## rhombohedral Ga13N2 (space group R-3m, #166)
PET-OMat-S (machine-learned potential) results
bulk modulus: 54 GPa

## Y2TeSe (space group P4mm), neutral Se vacancy, 32-atom cell, from the pure elements
r²SCAN results
formation energy: 4.3 eV

## monoclinic Bi2Se2Te (space group Cm, #8)
optB88-vdW results
calculated energy band gap: 0.5 eV
observed: Bi2Se2Te (alloy, R-3m): band gap = 0.25 eV (ARPES at 10-80 K)

## rhombohedral Al5CoCu (11-20) surface (space group R3m, #160), 5.6 Å film
r²SCAN results
surface energy γ: 1.3 J/m^2

## monoclinic NSSc4 (space group C2/m, #12), C on the S site (CS), 1 in 6
HSE results
electronic density of states near the Fermi level (within about 0.4 eV): 0.451 states/eV per atom

## Ca4Cd2AsPSb2 (space group Cm)
PET-OMAD-S (machine-learned potential) results
transverse acoustic velocity vT in polycrystalline form: 2.149 km s⁻¹
elastic Debye temperature θD: 239.7 K

## rhombohedral S2Zr (space group R-3m, #166), 2D slab, 5 layers
rVV10 results
effective mass of electrons: 0.51 m0

## monoclinic GeN2OTi (space group Cc, #9), Al on the Ge site (AlGe), 1 in 6
HSE results
calculated width of the largest electronic gap close to EF: 2.473 eV
calculated highest occupied to lowest unoccupied eigenvalue gap: 1.447 eV
total magnetization of the cell: 1 μ_B
largest atomic spin magnetic moment: 0.661 μ_B

## trigonal HfS8SnZr2 (space group P3m1, #156), Sb on the S site (SbS) (site 1 of 8), 1 in 24
PBE0 results
calculated highest occupied to lowest unoccupied eigenvalue gap: 0.000 eV

## rhombohedral As2BiSb (space group R3m, #160), Sn on the Sb site (SnSb), 1 in 7
HSE06+D3(BJ) results
electronic density of states near the Fermi level (within about 0.4 eV): 0.160 states/eV per atom

## GaAl4N5 (space group I-4), (100) surface, 7.0 Å film
HSE results
calculated direct band gap: 1.704 eV

## orthorhombic NbPSc (space group Pnma, #62)
PET-OMat-S (machine-learned potential) results
lowest q = 0 optical phonon frequency ν_opt (minus sign if imaginary): 114.9 cm-1

## monoclinic C8Nb3TaTi4 (space group C2/m, #12), neutral vacancy on the Nb sublattice (VNb) (site 1 of 2), 48-atom cell
r²SCAN results
electronic density of states near the Fermi level (within about 0.4 eV): 0.230 states/eV per atom

## tetragonal NiPt2 (001) surface (space group I4/mmm, #139), 22.0 Å film
GGA-PBEsol results
net spin moment: 0.5 μB/atom

## monoclinic BaPSb2 (space group C2/m, #12), K on the Ba site (KBa), 1 in 8
r²SCAN results
calculated highest occupied to lowest unoccupied eigenvalue gap: 0.000 eV

## Ta3Ni4 (space group I4/mmm), (100) surface, 6.3 Å film
HSE results
electronic density of states near the Fermi level (within about 0.2 eV): 0.605 states/eV per atom

## rhombohedral BaF6Ti (11-20) surface (space group R-3m, #166), 14.8 Å film
HISS+SOC results
IP: 11.6 eV

## trigonal CrS4Se2V2 (space group P3m1, #156), P on the Se site (P_Se) (site 2 of 2), 1 in 8
BEEF-vdW results
remark: doubtful: the moment doesn't fit the electron count, so bands are partly filled on this k-mesh
total magnetization of the cell: 8.003 μ_B
largest atomic spin magnetic moment: 1.128 μ_B

## orthorhombic Al4CO4 (space group Cmc21, #36), Pb on the Al site (PbAl) (site 3 of 3), 12.5% Pb
N12 results
remark: doubtful
calculated width of the largest electronic gap close to EF: 1.732 eV

## Pt3Ni5Ge3Si5 (space group Cm)
HSE12 results
electronic density of states near the Fermi level (within about 0.4 eV): 0.222 states/eV per atom

## orthorhombic AlCuO2 (space group Cmcm, #63)
GGA-PBEsol results
remark: doubtful: two programs disagree under PBEsol
hole conductivity effective mass (directional harmonic mean): 4.763 m0
observed: AlCuO2 (delafossite 3R, R-3m): hole mass = 0.9 m_e (single crystal, in the basal plane, 300 K, ARPES)

## monoclinic S4Se2TiZr2 (space group Cm, #8), neutral vacancy on the S sublattice (VS) (site 4 of 4), 36-atom cell, from the pure elements
r²SCAN+D3(BJ) results
formation energy: 3.3 eV

## tetragonal MgNiTi (100) surface (space group P4/nmm, #129), 7.5 Å film
EAM (force field) results
surface energy γ: 1.1 J/m^2

## tetragonal Ag3AuIn8 (space group P422, #89)
SG4 results
highest phonon frequency at q = 0 for the cell used in the calculation: 171.3 cm-1
energy relative to the composition-weighted average of AgIn2 and AuIn2 in their I4/mcm forms: -3.995 meV/atom

## Ir5Ge7 (space group I4mm), neutral Ir-on-Ge antisite (5-fold site), 36-atom cell
SG4 results
electronic density of states near the Fermi level (within about 0.4 eV): 0.454 states/eV per atom

## PdNiIn2 (space group Fm-3m), (110) surface, 6.8 Å film
r²SCAN results
electronic density of states near the Fermi level (within about 0.2 eV): 0.566 states/eV per atom

## D019 Ir3W (space group P63/mmc, #194), vanadium on the W site, 1 in 6
HSE results
electronic density of states near the Fermi level (within about 0.4 eV): 0.418 states/eV per atom

## tetragonal Br2Cl4Cs2Ge (space group I4/mmm, #139)
SCAN+rVV10 results
effective mass of electrons: 0.64 m0

## monoclinic MoReS3Te (space group Pm, #6), 2D slab, 1 layer
vdW-DF2 results
electronic density of states near the Fermi level (within about 0.2 eV): 0.650 states/eV per atom

## monoclinic CsK3NiO4 (space group Cm, #8)
GGA-PBEsol results
electronic density of states near the Fermi level (within about 0.4 eV): 0.642 states/eV per atom
near-EF spin polarization: -84.00 %
largest atomic spin magnetic moment: 0.836 μ_B
energy relative to the composition-weighted average of Cs4NiO4 and K4NiO4 in their C2/m forms: 9.924 meV/atom

## NbWS2Se2 (space group P3m1)
r²SCAN+rVV10 results
unit-cell parameter a: 3.310 Å
unit-cell parameter c: 25.42 Å

## rhombohedral Co3Cu3Ni (11-20) surface (space group R3m, #160), 4.9 Å film
MACE-MPA-0 (machine-learned potential) results
surface energy γ: 2.0 J/m^2